[PET-OMat-S (machine-learned potential)] ScIn2N3 (Immm): average volume per atom = 12.6 Å3/atom
[DFT-PBEsol] CaIn2SnO6 (R3), -0.75% biaxial strain in the (10-10) plane: lowest optical phonon frequency at Γ (imaginary shown as negative) = 131.0 cm⁻¹, average electronic part of the relative permittivity = 4.537, orientationally averaged refractive index in the long-wavelength limit = 2.130
[WC] Zr6Ag3Al2In (Cmmm): density of states within about 0.4 eV of the Fermi energy = 0.772 states/eV per atom
[hybrid DFT (HSE06)] YInGa2N4 (I-4): theoretical lowest direct bandgap = 2.618 eV
[DFT (r2SCAN)] Zr2Ni2AlSb (I-42d): average volume per atom = 18.2 Å3/atom
[HISS+SOC] B1 BeO: theoretical lowest direct bandgap = 12.27 eV; vs experiment: BeO (wurtzite, P63mc): band gap 10.6 eV
[HISS] Zr2AlC (P63/mmc), on the lattice of Ti2AlC: theoretical energy band gap = 0.00 eV
[DFT (r2SCAN)] Hf6NiAl2 (P-62m) (remark: without LO-TO splitting): maximum zone-center phonon frequency (no LO-TO splitting) = 321 cm⁻¹
[DFT (r2SCAN)] Ti3NbC2N2 (P4mm), on the lattice of Ti3VC2N2: mean nearest-neighbour distance = 2.086 Å, average distance from the Nb site to its 6 nearest neighbors = 2.138 Å
[hybrid DFT (HSE06)] Mn2C (Pnnm) (remark: doubtful): average volume per atom = 11.1 Å3/atom
[DFT (r2SCAN)] Cs2H2FI3 (Fmm2) (remark: without LO-TO splitting): maximum zone-center phonon frequency (no LO-TO splitting) = 3276 cm⁻¹
[DFT-PBEsol] CsTlCu2Br3Cl (P1): mh* (harmonic average over directions) = 2.509 mₑ, Hill shear modulus = 3.45 GPa, Hill-averaged Young's modulus = 9.21 GPa, frequency of the highest optical mode at Γ in the computed cell = 363.1 cm⁻¹, CsTlCu2Cl4–CsTlCu2Br4 mixing energy (I222 endmembers as reference) = -2.056 meV/atom, Poisson's ratio (Voigt–Reuss–Hill average) = 0.335
[DFT-PBEsol] InGaAlN3 (P3m1), at 10 GPa (remark: without LO-TO splitting): maximum zone-center phonon frequency (no LO-TO splitting) = 791 cm⁻¹
[DFT-PBEsol] Gd4O4SeS (C2/m): Poisson's ratio (Voigt–Reuss–Hill average) = 0.274, longitudinal wave speed cL in a polycrystal = 5.075 km/s, polycrystalline transverse sound velocity = 2.831 km/s, elastic-constant Debye temperature TD = 364.4 K
[optPBE-vdW] ScCu4Cd (F-43m), +1.2% biaxial strain in the (110) plane: density of states within about 0.2 eV of the Fermi energy = 0.492 states/eV per atom, strain energy Es = 2.353 meV/atom, average in-plane stress (σxx + σyy)/2 (tensile > 0) = 2.214 GPa
[DFT (r2SCAN)] Ag2ZnPbTe4 (I-42m), at 1 GPa (remark: without LO-TO splitting): maximum zone-center phonon frequency (no LO-TO splitting) = 185 cm⁻¹
[SevenNet-l3i5 (machine-learned potential)] Ti4C3Si (Pmm2) (remark: doubtful: it relaxed to a cell whose proportions differ from the given one's by over 8%): lowest optical phonon frequency at Γ (imaginary shown as negative) = 102.9 cm⁻¹
[optB88-vdW] CuAg2Pd (I4/mmm): density of states within about 0.2 eV of the Fermi energy = 0.300 states/eV per atom
[DFT-PBEsol] NaAlS2 (P-3m1): electron effective mass = 0.46 mₑ
[EV93] KRbPdH2 (Cmcm): electron effective mass = 0.39 mₑ
[DFT (r2SCAN)] La2Mn4Al3GaC2 (I4mm): density ρ = 5.700 g/cm3, mean nearest-neighbour distance = 2.370 Å, unit-cell edge length a = 5.825 Å, lattice constant c = 11.54 Å, mean interatomic distance between aluminum and its 4 nearest neighbouring atoms = 2.580 Å, mean interatomic distance between gallium and its 4 nearest neighbouring atoms = 2.576 Å
[DFT (r2SCAN)] Ti2Sn2Te3SSe4 (P1), +2.4% shear strain between [010] and [001] (remark: without LO-TO splitting): maximum zone-center phonon frequency (no LO-TO splitting) = 404 cm⁻¹
[DFT (r2SCAN)] Nb2W3Mo4 (P-3m1), +1% biaxial strain in the (0001) plane, other dimensions held: lowest optical phonon frequency at Γ (imaginary shown as negative) = 116.9 cm⁻¹
[DFT (LDA)] RbIBr2 (R-3m): average volume per atom = 48.9 Å3/atom
[r2SCAN+SOC] ordered CsBr0.75I0.25 (Cmmm): electron effective mass = 0.38 mₑ
[DFT-PBEsol] BaIrRhO6 (P312): enthalpy of formation = -1.33 eV/atom
[DFT-PBEsol] LaCuSb (P-6m2), on the lattice of LaPtSb: density of states within about 0.2 eV of the Fermi energy = 0.847 states/eV per atom, average Fermi velocity = 3.056 10⁵ m/s, unscreened plasma energy averaged over polarisation directions = 3.260 eV, ωp (basal plane) = 3.322 eV, c-axis unscreened plasma energy = 3.133 eV, ⟨ρλ⟩ (orientational average) = 16.47 10⁻¹⁶ Ω m²
[DFT (r2SCAN)] Ag2Si (P4/nmm): density of states within about 0.2 eV of the Fermi energy = 0.395 states/eV per atom
[DFT-PBEsol] CuCdGaS3 (Cm), +3% biaxial strain in the (001) plane, other dimensions held: lowest optical phonon frequency at Γ (imaginary shown as negative) = 62.47 cm⁻¹
[HSE06+D3(BJ)] YLu2F3Br6 (C2/m): average volume per atom = 27.0 Å3/atom
[DD-RSH-CAM+SOC] LuMoO4Br (P-1), -1.6% uniaxial strain along [001]: theoretical energy band gap = 4.13 eV
[PET-OMat-S (machine-learned potential)] BaMg2AgAl (I4mm) (remark: without LO-TO splitting): maximum zone-center phonon frequency (no LO-TO splitting) = 228 cm⁻¹